We ran PET-MAD-S 1.6 (machine-learned potential) on BiPb2SbSe5 (Cm, No. 8) (at the lattice parameters of Sn2BiSbSe5) (remark: without LO-TO splitting) and found that its top optical phonon is 172 cm⁻¹.
When kawazulite (Bi2SeTe2) ([11-20], [1-100] shear strain component = +1.8%) is calculated with rev-vdW-DF2 (remark: without LO-TO splitting), the top optical phonon is 145 cm⁻¹. In experiments on Bi2SeTe2 (R-3m), the highest zone-centre phonon is 155 cm⁻¹ (at 10 K, by Raman scattering, on a single crystal).
When Cu3Sn (P63/mmc, No. 194) (biaxially strained by +3% in the (11-20) plane, cell otherwise fixed) is calculated with DFT-r2SCAN (remark: without LO-TO splitting), the top optical phonon is 187 cm⁻¹.
When Ti2Mo2Se5Te3 (P3m1) (+1% biaxial strain in the (0001) plane) is calculated with r2SCAN+rVV10 (remark: without LO-TO splitting), the top optical phonon is 330 cm⁻¹.